Computed values

GaBNSb in Pmn21 by r2SCAN → formation energy from the elements 0.0 eV/atom
manganese monosulfide in R-3m, substitutional Cu impurity at the Mn site (CuMn), 1 of 14 replaced by r2SCAN+rVV10 → total magnetic moment per cell 4 Bohr magnetons, highest spin magnetic moment among all atomic sites 4.319 Bohr magnetons
sillimanite (Al2SiO5) in Pnma by PBEsol → lattice constant a 7.693 Å, b-axis lattice constant 5.790 Å, c 7.518 Å [experiment: a = 7.49 Å (sillimanite, approximate, on the paper's own axes)]
calcium magnesium silicide in Pnma, (010) surface, 11.0 Å thick film by PBE → ionisation energy 3.0 eV
alpha-Cs3Sb2Cl9 in P321, As substituting for Sb, 1 in 4 by PBE (remark: doubtful: it includes the strain energy of another functional's geometry) → substitutional energy 0.8 eV
PdZnAl4 in I422, substitutional Sn impurity at the Zn site (SnZn), 1 of 4 replaced by PBE → substitutional energy 1.2 eV
Au5Ag in C2/m by PBE → formation energy from the elements 0.0 eV/atom
Na3LiGa4S8 in P-4 by PET-MAD-S 1.6 (machine-learned potential) (remark: doubtful: the cell and its end members may not have kept one structure) → excess enthalpy over a mechanical mixture of I-42d NaGaS2 and I-42d LiGaS2 16.32 meV/atom
tetrataenite (NiFe) by MEAM (force field) → cell volume per atom 12 A^3/atom [experiment: volume 11.49 Å³/atom (diffraction)]
white tin (elemental tin), (110) surface, 8.2 Å thick film by PBEsol → surface formation energy 0.7 J m⁻² [experiment: Sn (I41/amd): mean surface energy 0.685 J/m² (solid-vapour, at the melting point)]
HfTi2C3 in P-3m1, (10-10) surface, 10.9 Å thick film by PBE → surface formation energy 4.0 J m⁻²
layered alpha-lithium metaaluminate, (11-20) surface, 5.6 Å thick film by rigid-ion Morse (force field) → surface formation energy 2.6 J m⁻²
AuIn2Sn2 in Fmm2, (010) surface, 7.3 Å thick film by PBEsol → surface formation energy 0.5 J m⁻²
Zn6SSe4Te in P3m1, neutral Se vacancy (site 3 of 4), 36-atom cell by PBEsol → average nearest-neighbor outward relaxation at the defect site -0.284 Å, largest displacement of a host atom 0.709 Å
NbCr3C4 in C2/m, (100) surface, 4.8 Å thick film by PBE → surface formation energy 2.4 J m⁻²
monoclinic Bi2Pd, (010) surface, 4.3 Å thick film by PBE → work function Φ 4.0 eV